As measured, unstrained HfO2 (phase not stated) has a smallest direct gap of 5.9 eV. HfO2 (space group Pca21) (-3% uniaxial strain along [001]) was studied in GW (G₀W₀@r2SCAN), where its calculated smallest direct gap equals 6.458 eV.
Experiment gives GaSe (P63/mmc) a smallest direct gap of 1.97 eV (powder, diffuse reflectance). Within HSE06+D3, beta-GaSe (space group P63/mmc) is found to have a calculated smallest direct gap of 1.952 eV.
Ba3Sc2O6 (space group No. 139) was studied in DSH, where its calculated smallest direct gap equals 4.876 eV.
GeTiO4 (space group No. 51) (using the HfTiO4 cell parameters) was studied in SCAN0, where its calculated smallest direct gap equals 4.734 eV.
In the lab, BiCuOS0.5Se0.5 (alloy, P4/nmm) shows a band gap of 0.89 eV (infrared diffuse reflectance). Within rVV10, Cu2Bi2O2SSe (space group No. 99) is found to have a calculated smallest direct gap of 0.423 eV.
Ag2Ga2S3Te (space group No. 5) (-0.75% equibiaxial strain in (010)) was studied in r2SCAN, where its calculated smallest direct gap equals 1.340 eV.
Within HSE06, YSc2GaN4 (space group No. 47) (using the YSc2InN4 cell parameters) is found to have a calculated smallest direct gap of 1.636 eV.
K4Br2IClF4 (space group Amm2) was studied in HSE06, where its calculated smallest direct gap equals 3.282 eV and its hole mass (harmonic mean over directions) equals 1.771 m_e.
Within LDA (VWN), TeS2 (space group No. 164) (-3% equibiaxial strain in (0001)) is found to have a calculated smallest direct gap of 0.505 eV.
Experimentally, Al0.75Ga0.25N (alloy, wurtzite, P63mc) has a band gap of 5.25 eV (film, 300 K, deep-UV photoluminescence). Within HSE06, GaAl3N4 (space group No. 156) is found to have a calculated smallest direct gap of 4.731 eV.
Within PBEsol, AuAl2S3I (space group No. 8) is found to have a calculated smallest direct gap of 1.270 eV.
As measured, ZnSe0.5Te0.5 (alloy, F-43m) has a band gap of 2.12 eV. Zn2SeTe (space group No. 160) was studied in TASK, where its calculated smallest direct gap equals 1.879 eV.
S (space group No. 20) (+0.75% equibiaxial strain in (001)) was studied in HSE06+D3, where its calculated smallest direct gap equals 2.983 eV, its energy relative to the unstrained cell equals 0.015 meV/atom and its mean in-plane stress, positive in tension equals 0.081 GPa.
Within HSEsol, Nb4Ir4Ga2BiSb (space group No. 82) is found to have a calculated smallest direct gap of 1.022 eV, a hole mass (harmonic mean over directions) of 0.445 m_e, a shear modulus (Hill average) of 82.99 GPa, a Young's modulus (Hill average) of 219.2 GPa, an elastic constant C11 of 299.8 GPa and an elastic constant C12 of 157.1 GPa.
CaHN (space group No. 62) was studied in HSE06, where its calculated smallest direct gap equals 3.483 eV.
monoclinic AlNbO4 (-2% equibiaxial strain in (001)) was studied in LDA, where its calculated smallest direct gap equals 3.727 eV.
Within HSEsol+SOC, spinel Zn2SnO4 (space group No. 227) is found to have a calculated smallest direct gap of 2.371 eV.
SnMgSe2 (space group No. 186) (uniaxial strain ∥ [1-100]: +1.6%, transverse dimensions constant) was studied in HSE06, where its calculated smallest direct gap equals 2.040 eV.
Within LDA, ZrTiGe2O8 (space group No. 71) (under 2.5 GPa pressure) is found to have a calculated smallest direct gap of 1.362 eV.
In the lab, Al0.5In0.5P (alloy, F-43m) shows a smallest direct gap of 2.69 eV (film, 5 K). CuPt-ordered InAlP2 (space group R3m) was studied in RS-DDH, where its calculated smallest direct gap equals 2.259 eV.
Within LDA, Rb2TiF6 (space group No. 225) is found to have a calculated smallest direct gap of 5.229 eV.
In4Sb3Bi (space group P-43m) was studied in CAM-B3LYP, where its calculated smallest direct gap equals 1.611 eV.
Sc3AlN4 (space group Pm-3m) (at 2 GPa) was studied in HSE06, where its calculated smallest direct gap equals 1.433 eV.
Na2Al2SSe3 (space group No. 5) was studied in TASK, where its calculated smallest direct gap equals 5.294 eV.